First-principles data

Q: What does PBEsol give for a neutral oxygen interstitial (O_{i}) in tetragonal CsAuCl3 perovskite [I4/mmm] (cell size N_atoms = 30)?
A: The maximum host-atom displacement is 1.087 Å.

Task: estimate the RPBE result for CoCu2 intermetallic [I4/mmm].
Answer: net magnetic moment μ 0.54 Bohr magnetons per atom

Q: What does MACE-MPA-0 (machine-learned potential) give for a neutral Cu-on-In antisite in chalcopyrite CuInSe2 [I-42d] (32-atom cell, from the pure elements)?
A: The ΔEf is 0.96 eV.

Task: estimate the PBEsol result for LaIr2Si2 [P4/nmm].
Answer: a 4.174 Å, cell parameter along the c axis 9.919 Å, ρ_calc 11.14 g cm⁻³, nearest-neighbor distance averaged over all atoms 2.584 Å and shortest interatomic distance d_min 2.434 Å
Experiment gives it a = 4.187, c = 9.938 Å (powder XRD).

Q: What does LAK give for TaMoN2 (tantalum molybdenum nitride) [Pmm2]?
A: The DOS within ~0.4 eV of EF is 0.379 states/eV per atom.

Q: What does PBE+D3(BJ) give for In3GaSe4 [Pm]?
A: The computed Eg is 0.33 eV.

Task: estimate the PBE result for Co substituting for Ni (site 2 of 3) in PtNi3Si4 [Pm] (under -1.2% of biaxial strain in the (010) plane (on the ordered crystal's own axes), 8.33% Co).
Answer: a 5.225 Å, lattice parameter b 3.465 Å, cell parameter along the c axis 5.696 Å, ⟨d⟩ from the doped site to its 10 NNs 2.479 Å and relative variation of the volume per atom -0.254 %

Q: What does PBEsol give for a neutral barium vacancy defect (VBa) in tetragonal barium titanate (cell size N_atoms = 30)?
A: The average outward displacement of the defect's nearest neighbors is 0.043 Å and the maximum host-atom displacement is 0.096 Å.